DFT results

crystal, symmetry, case, functional, remark, result, experimental value
ordered CdSe0.2Te0.8, #139, under 2 GPa, r²SCAN, -, volume 26.3 Å³ per atom, -
anti-ThCr2Si2-type La2BiO2, -, -, SevenNet-l3i5 (machine-learned potential), -, volume 23.9 Å³ per atom, -
o-HfO2, #29, -, PBEsol, -, energy relative to the fluorite structure -48.03 meV/atom, -
CdHg5Te6, C2, -, PBEsol, -, calculated smallest direct gap 0.657 eV, -
CdSeO4, #63, uniaxial [100] strain of +2.25%, PBE+D3, -, calculated smallest direct gap 1.994 eV, -
L12 LaPb3, Pm-3m, +2% biaxial strain in the (001) plane, r²SCAN, doubtful, mean Fermi velocity 5.470 10⁵ m/s; energy relative to the unstrained cell 3.436 meV/atom, -
InAlO3, R-3c, -, PBE, -, shear modulus (Hill average) 71.92 GPa; Young's modulus (Hill average) 190.5 GPa; elastic constant C11 310.7 GPa; elastic constant C12 209.0 GPa; elastic constant C13 83.63 GPa, -
Nb2VN3, #12, "+3% biaxial strain parallel to (001), zero out-of-plane strain", r²SCAN, -, "density of states within about 0.4 eV of the Fermi level 0.280 states/eV per atom; energy relative to the unstrained cell 40.30 meV/atom; mean in-plane stress, positive in tension 20.40 GPa", -
CuPt-ordered Al0.5Ga0.5As, -, -, SevenNet-0+D3(BJ) (machine-learned potential), -, volume 22.8 Å³ per atom, -
YScSi2O7, C2/m, C2 order with 67% unlike pairs, PBE, doubtful, hole mass (harmonic mean over directions) 2.395 m_e, -
ordered In0.5Ga0.5O, #160, -, r²SCAN+D3(BJ), -, volume 14.7 Å³ per atom, -
A-type Y2O3, P-3m1, -, revPBE, -, volume 14.0 Å³ per atom, Y2O3 (Ia-3): volume 14.87 Å³/atom (diffraction)
ordered Hf0.25Ti0.75N, #12, -2.4% (100) biaxial strain, PBE, -, "density of states within about 0.4 eV of the Fermi level 0.397 states/eV per atom; energy relative to the unstrained cell 19.92 meV/atom; mean in-plane stress, positive in tension -13.39 GPa", -
fluorite-type NiSi2, -, "uniaxial strain ∥ [001]: +2.4%, transverse dimensions constant", GFN1-xTB (tight binding), -, "energy relative to the unstrained cell 2.286 meV/atom; uniaxial stress, positive in tension 1.880 GPa", -
MgZr4O8, #166, -, PBEsol, -, energy of formation -3.03 eV per atom, -
InGa3As3Bi, #38, under 2 GPa, PBEsol, -, calculated band gap 0.00 eV, -
NbWO4, Cmmm, +6.75% shear strain between [001] and [100], PBE, "doubtful: the average over energy may be far from the value at the Fermi level itself, and can even change the other way", density of states within about 0.2 eV of the Fermi level 0.477 states/eV per atom, -
In2AlAs3, #119, -, PW91, -, volume 27.2 Å³ per atom, -
wurtzite MgTe, -, -, PBE, -, mean electron mass 0.17 electron masses, -
CoFe, #187, "-1.5% biaxial strain parallel to (0001), zero out-of-plane strain", PBE, without LO-TO splitting, top optical phonon 311 cm⁻¹, -
zinc-blende Si0.5Ge0.5, -, -, LDA, -, shear modulus (Hill average) 58.59 GPa; Young's modulus (Hill average) 143.1 GPa; energy relative to the R-3m structure 6.57 meV/atom, -
NaLiPdH4, I-4m2, -, PET-OMAD-S (machine-learned potential), -, lowest optical phonon at the zone centre (negative if imaginary) 153.6 cm⁻¹, -
Cu2CdTiTe4, I-42m, +1% uniaxial strain along [110], PET-MAD-S 1.6 (machine-learned potential), -, volume 29.0 Å³ per atom, -
ordered SnS0.6Se1.4, #156, +1.5% (0001) biaxial strain, r²SCAN+D3(BJ), -, "energy relative to the unstrained cell 4.661 meV/atom; mean in-plane stress, positive in tension 1.956 GPa", -
In3Al5N8, P3m1, -, PET-MAD-S 1.6 (machine-learned potential), -, energy of formation -0.96 eV per atom, -
LiSbS2, #47, under 4 GPa, PBEsol, -, lattice constant a 3.350 Å; lattice constant b 3.508 Å; lattice constant c 6.904 Å; density 3.947 g/cm³; mean distance to the nearest neighbour 2.380 Å; shortest distance from Li to another atom 2.327 Å, -
Sn2O3, #63, -, PBE, doubtful: it includes the strain energy of another functional's geometry, energy of formation -1.37 eV per atom, -
KLiTa2O6, #146, -1.2% (0001) biaxial strain, HSE06@PBE, -, calculated smallest direct gap 4.696 eV, -
AlN, -, sheet, PBE, -, ionization potential 5.32 eV, -
CsKTe, #216, cell parameters taken from CsKSe, PET-OMAD-S+D3(BJ) (machine-learned potential), -, shear modulus (Hill average) 1.69 GPa; Young's modulus (Hill average) 4.97 GPa; elastic constant C11 34.51 GPa; elastic constant C12 26.15 GPa; elastic constant C44 0.82 GPa, -
TiCuBi, #194, -, r²SCAN, -, net moment 0.39 μB per atom, -
WTiCGe, #160, -, PET-MAD-S 1.6 (machine-learned potential), without LO-TO splitting, top optical phonon 646 cm⁻¹, -